Computed values

crystal; space group; system; lab value; theory; remark; result
SnSSe; P3m1, #156; neutral S on the Sn site (next to 6 Se), 24-site supercell; SnSSe (alloy, P-3m1): band gap = 1.59 eV (nanostructure, diffuse reflectance); HSE06@PBE; -; "calculated max. energy gap near E_F 1.006 eV; calculated E_gap (HOMO-LUMO) 1.006 eV"
CoNiSi2; P21; -; -; PBE; -; shortest nearest-neighbor distance 2.319 angstrom
LiCu2Cd; P6_3/mmc, #194; (10-10) face, 7.3 Å slab; -; PBEsol; -; calculated electronic band gap 0.00 eV
CdSnS2; R3m, #160; -; -; PBE0@PBE; -; calculated electronic band gap 1.93 eV
Cs4Ag3AuO4; Fmm2; -; -; PBE; doubtful: it includes the strain energy of another functional's geometry; mixing energy relative to CsAuO and CsAgO in the I4/mmm structure -3.884 meV per atom
WMoSe4; Pmmn; -; -; rev-vdW-DF2; -; "unit cell dimension a 3.303 angstrom; b lattice parameter 13.08 angstrom; lattice parameter c 5.721 angstrom; density ρ 8.005 g/cm3; ⟨d_NN⟩ 2.539 angstrom; mean interlayer spacing ⟨d⟩ 6.540 angstrom"
HgZn2S3; P6_3mc, #186; neutral Zn vacancy (site 1 of 2), 36-site supercell; -; LDA; doubtful; "total spin moment m_s of the cell 0.469 Bohr magnetons; highest spin moment of any atom 0.092 Bohr magnetons"
ZrGeO4; I41/a; -; a = 4.866, c = 10.55 Å (X-ray diffraction); PBEsol; -; "density ρ 6.060 g/cm3; ⟨d_NN⟩ 1.840 angstrom; unit cell dimension a 4.868 angstrom; lattice parameter c 10.54 angstrom; average bond length from Zr to its 8 closest atoms 2.198 angstrom"